First-principles data

We ran r²SCAN+U on the nickel indium oxide NiInO3 [Ibca] and found that its computed band gap is 0.61 eV.

We ran r²SCAN+U on the lutetium copper iron oxide Lu2CuFeO5 [P31m] and found that its computed band gap is 1.48 eV.

When double perovskite LiBa2ReO6 is calculated with DD-r²SCANH with spin-orbit coupling, the computed band gap is 4.03 eV.

We ran DFT (r2SCAN) on Ti2FeZn3 intermetallic [P63/mmc] and found that its computed band gap is 0.00 eV.

We ran DFT (r2SCAN) on TiGeF6 [R-3] and found that its computed band gap is 4.03 eV.

We ran hybrid DFT (HSE06) on the strontium tantalum tungsten oxide Sr2TaWO6 [I4/m] and found that its computed band gap is 0.72 eV.

Experiment gives CaSe (NaCl type, Fm-3m) a band gap of 3.85 eV (single crystal, 2 K, indirect, X conduction band to Γ valence band). We ran DFT (r2SCAN) on CaSe [P63/mmc] and found that its computed band gap is 2.68 eV.

We ran DFT (r2SCAN) on the barium ruthenium phosphide Ba3RuP3 [Pnma] and found that its computed band gap is 0.00 eV.

We ran DFT (r2SCAN) on Au4MoO4 [P-42m] and found that its computed band gap is 0.00 eV.

We ran hybrid DFT (HSE06) on CsKAuBi intermetallic [Ama2] and found that its computed band gap is 1.50 eV.

When Co2Sb2O5 [P21/c] is calculated with r²SCAN+U+rVV10, the computed band gap is 1.98 eV.

When the zirconium titanium fluoride ZrTiF6 [Fm-3m] is calculated with r²SCANh, the computed band gap is 1.47 eV.

We ran DFT (r2SCAN) on the hafnium niobium carbide HfNbC [Pmn21] and found that its computed band gap is 0.00 eV.

We ran hybrid DFT (HSE06) on LiWSbO6 [Pbcn] and found that its computed band gap is 4.37 eV.

We ran r²SCAN+rVV10 on selenium dioxide [Ama2] and found that its computed band gap is 3.86 eV.

We ran hybrid DFT (HSE06) on barium tetrafluoroborate [Fddd] and found that its computed band gap is 10.29 eV.

When hafnium oxynitrate [Pbcn] is calculated with r²SCAN+rVV10, the computed band gap is 3.44 eV.

We ran DFT (r2SCAN) on CuInSiSe4 [I-4] and found that its computed band gap is 1.41 eV.

When the potassium barium yttrium telluride K3BaY3Te7 [P3m1] is calculated with hybrid DFT (HSE06), the computed band gap is 1.02 eV.

We ran r²SCAN+rVV10 on Bi2Cd2Mn3In2Ga2Te8 [Pmm2] and found that its computed band gap is 0.42 eV.

When the potassium cobalt hydride K3CoH6 [Fm-3m] is calculated with DFT (r2SCAN), the computed band gap is 2.57 eV.

We ran DFT (r2SCAN) on Ni3AuS4 [R-3m] and found that its computed band gap is 0.00 eV.

When strontium carbide [R-3m] is calculated with DFT (r2SCAN), the computed band gap is 2.15 eV.

Experiment gives TeO2 (Pbca) an optical gap of 3.7 eV (optical absorption). We ran hybrid DFT (HSE06) on β-tellurium dioxide and found that its computed band gap is 3.29 eV.

When Zn2In2S5 (hexagonal, three-packet polytype) is measured, the optical gap is 2.7 eV (single crystal). We ran r²SCAN+rVV10 on the zinc indium sulfide Zn2In2S5 [P3m1] and found that its computed band gap is 0.34 eV.

We ran hybrid DFT (HSE06) on the potassium manganese chromium oxide K3MnCrO8 [R3m] and found that its computed band gap is 2.00 eV.

When the calcium molybdenum oxide CaMoO3 [Pnma] is calculated with vdW-DF3-opt2, the computed band gap is 0.00 eV.

When the copper nickel oxide CuNi9O10 [P-1] is calculated with r²SCAN+U, the computed band gap is 0.65 eV.

We ran hybrid DFT (HSE06) on O'3-sodium nickel oxide [C2/m] and found that its computed band gap is 1.97 eV.

When the thorium vanadium oxide ThVO4 [Cmc21] is calculated with hybrid DFT (HSE06), the computed band gap is 2.58 eV.

We ran hybrid DFT (HSE06) on In6Si2O7 [P-3] and found that its computed band gap is 0.80 eV.

Experiment gives As2O3 (monoclinic, P21/c) a band gap of 4.0 eV. We ran HSE06+D3 on As2O3 [P21] and found that its computed band gap is 4.59 eV.